PBEsol run on MgZnO2 [P3m1], (11-20) surface, 6.5 Å film finished: calculated minimum direct energy gap = 2.102 eV; vs experiment: MgZnO2 (alloy, P63mc): band gap 4.5 eV (film)
HSE03 run on BiSbSeTe2 [P2/m, No. 10] finished: calculated minimum direct energy gap = 0.346 eV
HSE06@PBE run on LiAg3Cl4 [C2/m], (100) surface, 19.1 Å film finished: calculated minimum direct energy gap = 3.020 eV
optB88-vdW run on W2SSe3 [C2/m], sheet, 1 layer finished: calculated minimum direct energy gap = 1.572 eV
LDA run on B2NP [R3m] finished: calculated minimum direct energy gap = 1.464 eV
HSE06 run on tetragonal lanthanum orthovanadate(110) surface [I4_1/amd, No. 141], film 5.3 angstroms in thickness finished: calculated minimum direct energy gap = 4.885 eV
HSE06@PBE run on SrAgSeF [P4/nmm], (100) surface, 10.5 Å film finished: calculated minimum direct energy gap = 1.561 eV
HSE06 run on Sn2SiGe(110) surface [Imm2, No. 44], 12.4 Å layer with hydrogen surface passivation finished: calculated minimum direct energy gap = 1.140 eV
PBE+D3 run on Ga2TeSe [P6_3mc, No. 186], ultrathin sheet, thickness of 4 layers finished: calculated minimum direct energy gap = 0.431 eV; vs experiment: GaTe0.5Se0.5 (alloy, monoclinic, C2/m): band gap 1.8 eV (nanostructure, photoluminescence)
HSE06@PBE run on trirutile magnesium ditantalate(100) surface, film 9.5 angstroms in thickness finished: calculated minimum direct energy gap = 5.082 eV; vs experiment: MgTa2O6 (P42/mnm): optical gap 4.28 eV (at an unstated temperature, from the absorption edge in transmission, on a single crystal)
PBE run on Ca4PAsI2 [C2/m, No. 12] finished: calculated minimum direct energy gap = 1.668 eV
LDA run on 4H-stannic sulfide [P6_3mc, No. 186] finished: calculated minimum direct energy gap = 1.254 eV; vs experiment: SnS2 (CdI2 type, P-3m1): smallest direct gap 2.88 eV (single crystal, forbidden direct transitions, optical absorption)
PBE run on MgHgZnTe3 [Imm2, No. 44] finished: calculated minimum direct energy gap = 0.811 eV
revPBE run on lithium metatitanate (Li2TiO3) [C2/c, No. 15] finished: calculated minimum direct energy gap = 2.550 eV
PBE+D3(BJ) run on MgCdZn3S5 [R3m, No. 160] finished: calculated minimum direct energy gap = 1.712 eV
HSE06@PBE run on In2PBr [Pmn2_1, No. 31], ultrathin sheet, thickness of 2 layers (remark: doubtful: the k-points may have missed a band edge, or a crossing of bands) finished: calculated minimum direct energy gap = 1.678 eV
TPSS run on TiSi3C4 [P3m1, No. 156] finished: calculated minimum direct energy gap = 1.346 eV
LDA run on monoclinic indium(II) selenide [C2/m, No. 12], ultrathin sheet, thickness of 3 layers finished: calculated minimum direct energy gap = 1.466 eV; vs experiment: bulk InSe (layered): smallest direct gap 1.42 eV (optical)
HSE06@PBE run on rock-salt RbH [Fm-3m] finished: calculated minimum direct energy gap = 3.825 eV; vs experiment: optical gap 4.91 eV (at an unstated temperature, by optical transmission)
HSE06@PBE run on MgH4ZnO4 [P2/m] finished: calculated minimum direct energy gap = 5.195 eV
LDA run on Y2Ni2SiTe [R3m], (11-20) surface, 8.6 Å film finished: calculated minimum direct energy gap = 0.216 eV
HSE06@PBE run on InGaO3 [R-3], (0001) surface, 18.6 Å film finished: calculated minimum direct energy gap = 3.471 eV; vs experiment: bulk InGaO3 (β-Ga2O3 type, C2/m): band gap 3.3 eV (approximate)
PBEsol+D3(BJ) run on SnGeO4(100) surface [Pmn2_1, No. 31], film 7.7 angstroms in thickness finished: calculated minimum direct energy gap = 0.190 eV
PBE run on bismuth antimonide (BiSb) [R3m, No. 160], (11-20)-oriented surface, film 4.5 angstroms in thickness (remark: doubtful: the gap is so narrow that the bands may be crossed or inverted) finished: calculated minimum direct energy gap = 0.327 eV
PBEsol run on xenotime YPO4 [I41/amd] finished: calculated minimum direct energy gap = 6.068 eV; vs experiment: optical gap 8.55 eV (powder, 7 K, exciton peak in VUV luminescence excitation spectrum)
r²SCAN run on rock-salt SrO [Fm-3m], (110) surface, 9.1 Å film finished: calculated minimum direct energy gap = 2.057 eV; vs experiment: bulk SrO (NaCl type, Fm-3m): smallest direct gap 5.79 eV (single crystal, 2 K, direct gap at X point)
HSE06@PBE run on CdZnSe2(11-20) surface [P3m1, No. 156], film 8.4 angstroms in thickness finished: calculated minimum direct energy gap = 2.514 eV; vs experiment: bulk CdZnSe2 (alloy, F-43m): band gap 2.1 eV (experimental value quoted from Adachi's 2009 compilation)
r²SCAN+rVV10 run on wurtzite indium mononitride(10-10) surface [P6_3mc, No. 186], film 12.3 angstroms in thickness finished: calculated minimum direct energy gap = 0.341 eV; vs experiment: bulk InN (P63mc): band gap 0.7 eV (photoluminescence)
LDA run on rhombohedral elemental bismuth(0001) surface, film 3.8 angstroms in thickness finished: calculated minimum direct energy gap = 0.457 eV; vs experiment: bulk Bi (R-3m): smallest direct gap 0.01 eV (0 K, L-point gap of a semimetal, indirect band overlap)
PBE run on yttrium orthoniobate (YNbO4) [P2/c, No. 13] finished: calculated minimum direct energy gap = 3.735 eV; vs experiment: YNbO4 (monoclinic fergusonite, C2/c): band gap 4.55 eV (powder, UV-vis diffuse reflectance)
PBE0@PBE run on GaAlO3 [R-3, No. 148] finished: calculated minimum direct energy gap = 6.356 eV; vs experiment: GaAlO3 (alloy, R-3c): band gap 6.45 eV (film, XPS energy-loss onset)
PW91 run on HfWO4(100) surface [P2_1, No. 4], film 9.8 angstroms in thickness finished: calculated minimum direct energy gap = 0.440 eV